Simulation summary

DFT-r2SCAN gives Nb2CrMn (Fm-3m) a density of states within about 0.2 eV of the Fermi energy of 0.821 states/eV per atom, an average v_F of 3.983 10⁵ m/s, a Hill-averaged shear modulus G_H of 85.82 GPa, an isotropic Young's modulus in the Voigt–Reuss–Hill (VRH) scheme of 228.2 GPa, an elastic modulus C11 of 413.2 GPa and an elastic modulus C12 of 127.8 GPa.

DFT-HSE06 predicts that LaSc3As4 (Cmmm, No. 65) has a density of states within about 0.2 eV of the Fermi energy of 0.067 states/eV per atom.

rVV10 gives FeCoPd6 (P4/mmm, No. 123) ((001) in-plane biaxial strain of -1.5%) a density of states within about 0.2 eV of the Fermi energy of 1.205 states/eV per atom, a spin polarization near the Fermi level of -61.79 %, a maximum local spin moment of 3.283 μ_B, a magnetocrystalline anisotropy per atom (positive favours an easy axis over an easy plane) of 0.037 meV per atom, a MCA energy density (+ easy axis, − easy plane) of 0.398 MJ/m³ and a M_orb for the most magnetic atomic species of 0.081 μ_B.

r2SCAN-L predicts that Ti2Mo5 (C2/m, No. 12) has a density of states within about 0.2 eV of the Fermi energy of 0.767 states/eV per atom.

DFT (LDA) predicts that Sc2Fe3Ir (R-3m, No. 166) (parallel spins) has a density of states within about 0.2 eV of the Fermi energy of 0.967 states/eV per atom, a spin polarization near the Fermi level of -8.13 % and a maximum local spin moment of 1.645 μ_B.

DFT-r2SCAN predicts that AuIn2Bi (R3m, No. 160) has a density of states within about 0.2 eV of the Fermi energy of 0.378 states/eV per atom and an average v_F of 9.135 10⁵ m/s.

r2SCAN+SOC predicts that Ag4SbBi (F-43m, No. 216) has a density of states within about 0.2 eV of the Fermi energy of 0.339 states/eV per atom.

DFT-PBEsol gives HfRh5 (Cmmm) (+0.5% biaxial strain in the (001) plane) a density of states within about 0.2 eV of the Fermi energy of 1.156 states/eV per atom, an E_strained − E_unstrained of 0.892 meV per atom and an average of the two in-plane principal stresses (tension taken as positive) of 1.889 GPa.

HLE17 predicts that PuPt (R-3m, No. 166) (remark: not the ground state) has a density of states within about 0.2 eV of the Fermi energy of 1.320 states/eV per atom, an average v_F of 2.945 10⁵ m/s, a spin polarization near the Fermi level of 73.33 % and a maximum local spin moment of 6.598 μ_B.

OFR2 gives Sc2O (I4_1/amd, No. 141) a density of states within about 0.2 eV of the Fermi energy of 0.660 states/eV per atom.

rMS-RPBEl predicts that MnRhAs (P-62m, No. 189) (parallel spins) has a density of states within about 0.2 eV of the Fermi energy of 0.623 states/eV per atom, a spin polarization near the Fermi level of -21.45 % and a maximum local spin moment of 3.681 μ_B. Experimentally, MnRhAs (hexagonal Fe2P-type, P-62m) has an ordered moment of 3.55 μB (for Mn, 6 K, neutron diffraction).

BEEF-vdW gives MnPtAl (P6_3/mmc, No. 194) a density of states within about 0.2 eV of the Fermi energy of 0.577 states/eV per atom, a spin polarization near the Fermi level of -34.26 %, a Hill-averaged shear modulus G_H of 44.88 GPa, an isotropic Young's modulus in the Voigt–Reuss–Hill (VRH) scheme of 119.0 GPa, an elastic modulus C11 of 243.7 GPa and an elastic modulus C12 of 124.0 GPa.

DFT-r2SCAN predicts that LaPd2GeSb (P4/nmm) has a density of states within about 0.2 eV of the Fermi energy of 0.402 states/eV per atom.

AM05 predicts that Sn (Fm-3m, No. 225) has a density of states within about 0.2 eV of the Fermi energy of 0.526 states/eV per atom and an average v_F of 15.20 10⁵ m/s.

DFT-PBEsol gives Y5C (R-3m) a density of states within about 0.2 eV of the Fermi energy of 1.063 states/eV per atom.

PBEsol+SOC gives TiAu2Zn (P4/mmm) (on the lattice of TiAu2Al) a density of states within about 0.2 eV of the Fermi energy of 0.665 states/eV per atom, a maximum local spin moment of 0.642 μ_B and a largest absolute orbital contribution to an atom's magnetic moment of 0.022 μ_B.